First-principles data

Nb7IrGa24 (P4/mmm, no. 123) by r2SCAN meta-GGA -> average volume per atom 15.6 A^3/atom
spinel CuIr2S4 by r2SCAN meta-GGA -> average volume per atom 17.1 A^3/atom [measured: volume 17.05 Å³/atom (295 K, diffraction)]
CaS3O10 (P21/c, no. 14) by r2SCAN meta-GGA -> average volume per atom 13.8 A^3/atom
TiNb3Sn2C2 (P3m1, no. 156) by r2SCAN meta-GGA -> average volume per atom 15.7 A^3/atom
Mg3V2O8 (Cmce) by r2SCAN+rVV10 -> average volume per atom 10.9 A^3/atom
Rb16MnFe15F48 (Fmmm, no. 69) by r2SCAN+U -> average volume per atom 14.6 A^3/atom
monoclinic TaS3 (P21/m, no. 11) by r2SCAN+rVV10 -> average volume per atom 18.7 A^3/atom [measured: volume 18.56 Å³/atom (diffraction)]
Pt3Si (C2/m, no. 12) by r2SCAN meta-GGA -> average volume per atom 14.9 A^3/atom